Simulation summary

## Ta2Co3 [Fdd2]
r²SCAN results
nearest-neighbour Co–Co distance: 2.34 Å
shortest Ta–Co bond length: 2.49 Å

## Ni1 Rh1 Si2 Sr1 [I-4m2]
r²SCAN results
mean net atomic charge of Sr from Bader analysis: 1.37 e
mean net atomic charge of Ni from Bader analysis: -0.35 e
mean net atomic charge of Rh from Bader analysis: -1.18 e
mean net atomic charge of Si from Bader analysis: 0.08 e

## B2 C8 Cu1 N8 [C2/m]
r2SCAN+rVV10 results
magnitude of the B quadrupole coupling constant: 0.208 MHz
highest zero-field quadrupole resonance frequency of the B nuclei: 0.119 MHz

## YCu6Al5 [Fddd]
r²SCAN results
average atomic basin volume of yttrium from Bader analysis: 15.7 Å3
average atomic basin volume of copper from Bader analysis: 17.6 Å3
average atomic basin volume of aluminum from Bader analysis: 9.9 Å3

## Cl5 In1 Sn1 Zn1 [C2/c]
r2SCAN+rVV10 results
shortest Zn–Cl bond length: 2.27 Å
shortest Sn–Cl bond length: 2.73 Å
shortest In–Cl bond length: 2.94 Å

## V4SnC2Sb [P-6m2]
r²SCAN results
spectral position of the reflectivity minimum: 420 nm
reflectance at the dip: 42 %

## Ca2 Pt1 Zn3 [P6₃/mmc]
r²SCAN results
Ca 3d partial density of states at the Fermi level per eV per Ca atom: 0.57
Pt 5d partial density of states at the Fermi level per eV per Pt atom: 0.15
Zn 3d partial density of states at the Fermi level per eV per Zn atom: 0.008

## Ba1 Ga2 Ni1 Zn1 [P4/mmm]
r²SCAN results
bulk modulus K: 64 GPa

## Ba3 O6 W1 [C2/m]
r²SCAN results
bulk modulus K: 101 GPa

## Al6 Co5 Ni1 [Cmmm]
r²SCAN results
elastic tensor component C11: 364 GPa
elastic tensor component C12: 44.8 GPa
elastic tensor component C13: 116 GPa
elastic tensor component C22: 363 GPa
elastic tensor component C23: 115 GPa
elastic tensor component C33: 321 GPa

## Ac2 La1 Rb3 Se6 [C2/m]
r2SCAN+rVV10 results
average volume per atom: 35.1 Å3/atom

## Li3 Pu1 Se3 [R-3]
r2SCAN shifted to the HSE06 gap results
n_o(589 nm): 2.27
refractive index for 589 nm light polarised parallel to the c-axis: 2.24

## MgRu2Si [Cmcm]
r²SCAN results
CIELAB lightness L*: 81
colour parameter a*: 1
CIE b*: 4
CIELAB chroma: 4

## CoSn-type FeSn
r²SCAN results
remark: metallic, and in good metals electrons carry most of the heat
electronic contribution to the thermal conductivity (WF law, PBEsol, 300 K): 24 W/m-K
bulk modulus divided by modulus of rigidity: 1.82
speed of longitudinal sound waves: 4.58 km s⁻¹
transverse speed of sound: 2.58 km s⁻¹
mean acoustic wave velocity: 2.87 km s⁻¹
characteristic Debye temperature Θ: 324 K
minimum lattice thermal conductivity κ_min: 0.78 W/m-K
observed: Debye temperature = 311 K (calorimetric, low-temperature heat capacity)

## Rb3PuCl6 [P21/c]
r2SCAN+U results
spin splitting between the valence band edges: 1.94 eV
energy of the other spin channel's band edge above the conduction band minimum: 1.68 eV

## Mg1 Nb3 Ru4 [I4/mmm]
r²SCAN results
remark: metallic, and in good metals electrons carry most of the heat
κ_el at room temperature from the Wiedemann–Franz relation: 15 W/m-K
bulk modulus divided by modulus of rigidity: 2.29
speed of longitudinal sound waves: 6.15 km s⁻¹
transverse speed of sound: 3.23 km s⁻¹
mean acoustic wave velocity: 3.61 km s⁻¹
characteristic Debye temperature Θ: 432 K
minimum lattice thermal conductivity κ_min: 1.1 W/m-K

## K3NiO2 [P42/mnm]
r²SCAN results
MFA critical temperature T_c: 2.0 K
Weiss temperature θ_W: 2.0 K

## Al1 Au6 Ba2 Ge1 [Immm]
r²SCAN results
mean net atomic charge of Ba from Bader analysis: 1.43 e
mean net atomic charge of Au from Bader analysis: -0.88 e
mean net atomic charge of Al from Bader analysis: 1.99 e
mean net atomic charge of Ge from Bader analysis: 0.41 e

## Ba1 Bi2 Mg2 [I4/mmm]
r2SCAN shifted to the HSE06 gap with spin–orbit coupling results
n_o(589 nm): 4.19
refractive index for 589 nm light polarised parallel to the c-axis: 4.92

## Br6 Hg1 Li2 Pb1 [R3]
r2SCAN+rVV10 results
electron band mass: 2.30 m₀

## filled skutterudite SrOs₄Sb₁₂
r²SCAN results
formation enthalpy: -0.20 eV atom⁻¹

## Ag4 Au1 Mg1 [C2/m]
r²SCAN results
density of states at the Fermi level: 0.27 per eV per atom

## Bi6 O12 U1 [R-3]
r2SCAN with spin–orbit coupling results
r2SCAN band gap with spin-orbit coupling: 1.71 eV

## Co1 Ga2 Ir2 Mg1 Ti2 [P-4m2]
r²SCAN results
largest local spin moment inside an integration sphere: 1.63 μB